Calculated properties

PBEsol run on tetragonal Fe2Co2PtNi (space group #99) finished: highest spin moment of any atom = 2.790 Bohr magnetons
PBEsol+U run on LiFeHfO4 (space group I-4m2) finished: highest spin moment of any atom = 3.895 Bohr magnetons
HSE06 run on NiSb2F12 (space group P-1) finished: highest spin moment of any atom = 1.812 Bohr magnetons
MS2 run on La2TiFeO6 (space group R-3), +2% biaxial strain in the (0001) plane finished: highest spin moment of any atom = 3.569 Bohr magnetons
r²SCAN run on monoclinic Sr2MnAs2O9 (space group #15) finished: highest spin moment of any atom = 2.880 Bohr magnetons
PBE+U run on Na4NiV2O6 (space group C2/m) finished: highest spin moment of any atom = 1.760 Bohr magnetons
HSE06 run on cubic BaSrNiWO6 (space group #216) finished: highest spin moment of any atom = 1.744 Bohr magnetons
PBE+U run on Na2BaV4O12 (space group P4/mmm) finished: highest spin moment of any atom = 0.000 Bohr magnetons
PBE run on rhombohedral Cu6MnO8 (space group #166) (remark: doubtful) finished: highest spin moment of any atom = 2.430 Bohr magnetons
PBE run on BaMnF4 (space group Cmc21), spins ferromagnetic finished: highest spin moment of any atom = 4.566 Bohr magnetons; vs observed: BaMnF4 (Cmc21): ordered moment = 4.8 μB (for Mn, neutron diffraction)
PBE run on rhombohedral BaSrLaRuO6 (space group #146), -3% (0001) biaxial strain finished: highest spin moment of any atom = 1.539 Bohr magnetons, E(ε) − E(0) = 7.977 meV per atom, ⟨σ∥⟩ (tension positive) = -2.035 GPa
PBE run on cubic NiSbP (space group #198) finished: highest spin moment of any atom = 0.000 Bohr magnetons